Simulation summary

At the DFT-r2SCAN level, NbAs (P63/mmc) shows a mean atomic volume of 17.8 A^3/atom. When NbAs (I41md) is measured, the volume is 17.39 Å³/atom (diffraction).
According to PET-OMAD-S (machine-learned potential), ordered In₀.₂₅Al₀.₇₅P (P4̄m2) has a mean atomic volume of 21.6 A^3/atom.
According to AM05, B2 MgY (Pm3̄m) (+2.4% [110] uniaxial strain) has a mean atomic volume of 27.1 A^3/atom. In the lab, unstrained MgY (Pm-3m) shows a volume of 27.65 Å³/atom (diffraction).
At the PET-OMat-S (machine-learned potential) level, zinc-blende ZnSe (F4̄3m) (under an applied pressure of 4 GPa) shows a mean atomic volume of 22.2 A^3/atom. As measured, ZnSe (F-43m) at ambient pressure has a volume of 22.55 Å³/atom (diffraction).
At the WC level, zinc-blende ZnS (F-43m) (at 1.5 GPa) shows a mean atomic volume of 18.8 A^3/atom. Experimentally, ZnS (F-43m) at ambient pressure has a volume of 19.09 Å³/atom (diffraction).
According to ADP (force field), fcc copper (-2.25% biaxial strain parallel to (001)) has a mean atomic volume of 11.6 A^3/atom. As measured, unstrained Cu (Fm-3m) has a volume of 11.81 Å³/atom (diffraction).
According to DFT-PBEsol, calcium gallium tin hydride (CaGaSnH) (P3m1) has a mean atomic volume of 19.6 A^3/atom. Experiment gives it a volume of 20.68 Å³/atom (diffraction).
According to DFT-r2SCAN, ordered Mg₀.₅Zn₀.₅O (P4/mmm) (+1.6% biaxial strain parallel to (110)) has a mean atomic volume of 9.7 A^3/atom.
At the PET-OMAD-S (machine-learned potential) level, the Ti-Ta-Ru compound TiTa₂Ru₃ (P4/mmm) shows a mean atomic volume of 15.0 A^3/atom.
According to PET-OMAD-S (machine-learned potential), Hf3NbB8 (P6/mmm) has a mean atomic volume of 9.6 A^3/atom.
At the PET-MAD-S 1.6 (machine-learned potential) level, B₄SbP₃ (P4̄3m) shows a mean atomic volume of 13.1 A^3/atom.
At the SevenNet-0+D3(BJ) (machine-learned potential) level, rock-salt barium selenide shows a mean atomic volume of 35.6 A^3/atom. In experiments on it, the volume is 35.94 Å³/atom (diffraction).